Computed values

We ran r2SCAN+U on orthorhombic lanthanum vanadium trioxide (Imma) and found that its largest spin moment within a sphere is 1.49 μB and its best other order less best altermagnet is -41 meV per magnetic atom. Experiment gives LaVO3 (distorted perovskite, Pnma) an ordered moment of 1.3 μB (for V, neutron scattering).
When MgPt2Au (I4/mmm) is calculated with r2SCAN meta-GGA, the states at Fermi level with spin-orbit coupling is 0.42 per eV per atom.
We ran r2SCAN meta-GGA on rhombohedral barium gallium nitride (Ba6Ga5N) (R-3c) and found that its field gradient Vzz (Ba) is -8.68 ×10²¹ V/m², its field gradient's asymmetry (Ba) is 0.56, its quadrupole coupling size (Ba) is 49.6 MHz, its highest NQR line (Ba) is 26.0 MHz, its field gradient Vzz (N) is 1.04 ×10²¹ V/m² and its field gradient's asymmetry (N) is 0.00.
When Cd2Sb2O7 (Imma) is calculated with r2SCAN meta-GGA, the distance to the next valence band is 0.13 eV.
When monoclinic rubidium bismuth chloride (RbBiCl4) (C2/c) is calculated with HSE06 hybrid DFT, the calculated least direct gap is 4.55 eV, the calculated band gap with spin-orbit coupling is 3.55 eV and the calculated least direct gap with spin-orbit coupling is 3.59 eV.
When tetragonal intermetallic Ta3Mo2Fe (P4/mmm) is calculated with r2SCAN meta-GGA, the states at Fermi level with spin-orbit coupling is 0.55 per eV per atom.
When trigonal copper iron iridium oxide (CuFeIrO6) (P-31c) is calculated with r2SCAN+U, the magnetic moment is 0.64 μB per atom.
We ran r2SCAN meta-GGA on monoclinic intermetallic La3Ir2Cu4 (C2/m) and found that its colour CIELAB (L*) is 79, its colour CIELAB (a*) is 0.00, its colour CIELAB (b*) is 1 and its colour CIELAB (C*) is 1.